Simulation summary

Compound & Symmetry & System & Functional & Remark & Computed band-gap energy [eV] & measured \\
\hline
Cd2HgMgTe4 & P1 & - & DFT (PBEsol) & - & 0.5 & - \\
SrIr4Ga2Ge4 & - & (001) film, about 9 Å thick (on the ordered crystal's own axes) & DFT (PBEsol) & - & 0.0 & - \\
HfNbVMoO₆ & No. 146 & - & HSE06 hybrid DFT & doubtful: the cells may be in different spin or electronic states, so their differences needn't come from the stated change & 0.0 & - \\
Zr₃S₂Se₃Te & No. 8 & sheet, 2 layers & DFT-LDA & - & 0.0 & - \\
Cs2VOF5 & I4mm & - & r2SCAN meta-GGA & - & 3.3 & - \\
ordered CdSe₀.₂Te₀.₈ & No. 82 & - & HSE06 hybrid DFT & - & 1.4 & CdSe0.2Te0.8 (alloy, F-43m): band gap 1.43 eV (photoluminescence) \\
PbHgSeS & No. 6 & - & HSE06 hybrid DFT & - & 1.2 & - \\
GaAl₃P₃As & No. 156 & - & HSE06 hybrid DFT & - & 2.2 & - \\
MnSeF & No. 156 & sheet, 1 layer & HSE06 hybrid DFT & - & 0.0 & - \\
9R Li & No. 166 & (0001) facet, 5.0 Å film & HSE06 hybrid DFT & - & 0.0 & bulk Li (R-3m): band gap 0 eV (a metal, no gap) \\
Ca₂Ir₂Ni & No. 71 & - & WC & - & 0.0 & - \\
Cu6Al & R-3m & (11-20) surface, 3.9 Å film & HSE06 hybrid DFT & - & 0.0 & - \\
Ru₂RhAl₃ & No. 123 & (1 1 0) facet, 8.4 Å film & HSE06 hybrid DFT & - & 0.0 & - \\
Sc2NiAl4Si2 & - & (001) film, about 9 Å thick (on the ordered crystal's own axes), with Lu for the outermost Sc & HSE06 hybrid DFT & - & 0.0 & - \\
CsTiSeS₂ & No. 2 & (1 0 0) facet, 16.1 Å film & HSE06 hybrid DFT & - & 1.9 & - \\
Mg₂B & No. 12 & (0 1 0) facet, 9.4 Å film & HSE12s & - & 0.0 & - \\